When a (100)-oriented slab of MgZn3O4 (thickness ~11 Å, Cu replacing the outermost Zn atoms) is calculated with HSE06 (remark: doubtful), the E_vac − E_VBM is 4.91 eV. We ran rev-vdW-DF2 on Pt2Sn3 (P63/mmc, #194) and found that its electronic density of states near the Fermi level (within about 0.4 eV) is 0.334 states/eV per atom. When the neutral gallium vacancy in TaNiGa (F-43m, #216) (24-atom simulation cell) is calculated with HSE06 (remark: doubtful: the moment doesn't fit the electron count, so bands are partly filled on this k-mesh), the calculated occupied-unoccupied gap is 0.000 eV, the net spin magnetic moment per cell is 1.25 Bohr magnetons and the highest spin magnetic moment among all atomic sites is 0.213 Bohr magnetons. When a neutral F interstitial in RuAgBi2O6 (R3) (30-atom cell) is calculated with N12 (remark: doubtful: the moment doesn't fit the electron count, so bands are partly filled on this k-mesh), the calculated occupied-unoccupied gap is 0.000 eV. When a neutral C vacancy in Ti2RhC (R-3m) (28-atom cell, from the pure elements) is calculated with HSE06 (remark: doubtful: it includes the strain energy of another functional's geometry), the formation enthalpy is 2.42 eV. We ran HSE06 on a cobalt-for-titanium substitution in titanium trisulfide (TiS3) (P21/m, #11) (25% Co substitution) and found that its calculated max. energy gap near EF is 0.676 eV, its calculated occupied-unoccupied gap is 0.676 eV, its net spin magnetic moment per cell is 1 Bohr magnetons and its highest spin magnetic moment among all atomic sites is 1.501 Bohr magnetons. When undoped TiS3 (P21/m) is measured, the optical gap is 1.0 eV (rounded literature value). We ran r2SCAN+rVV10 on neutral nickel on the hafnium site in Hf2PdNi3Al2 (P-4m2, #115) (32-atom simulation cell) and found that its electronic density of states near the Fermi level (within about 0.4 eV) is 0.601 states/eV per atom. When a two-dimensional (2D) nanosheet of InGeTe (R-3m, #166) (1 monolayer) is calculated with TASK, the CBM depth below vacuum is 4.60 eV. When AuO (C2/c) is calculated with r²SCAN, the electronic density of states near the Fermi level (within about 0.4 eV) is 0.200 states/eV per atom. When a neutral Mo vacancy (site 1 of 4) in V3Mo5N8 (P2/m) (32-atom cell, from the pure elements) is calculated with PBEsol, the formation enthalpy is 3.08 eV. When L12 TiAl3 (Pm-3m) is calculated with LDA, the electronic density of states near the Fermi level (within about 0.4 eV) is 0.553 states/eV per atom. When a titanium-for-gallium substitution in 2H β-gallium selenide (sublattice concentration 1/16) is calculated with LDA (remark: doubtful: it includes the strain energy of another functional's geometry), the substitution energy E_sub is 0.73 eV. We ran PET-OMat-S (machine-learned potential) on As substituting for Co in Co3Si (P63/mmc) (1 in 18) and found that its substitution energy E_sub is 0.56 eV. When the Y4HfRh5(110) surface (P4/mmm, #123) (t_film = 9.4 Å) is calculated with r2SCAN+D3(BJ), the surface energy γ is 1.70 J/m². We ran r²SCAN on Rb2SnBr2Cl4 (I4/mmm) and found that its static k value is 7.2. We ran vdW-DF-C09 on La4PbGeI4 (C2/m, #12) and found that its ΔH_mix relative to La2PbI2 (R-3m) and La2GeI2 (R-3m) is 7.016 meV per atom.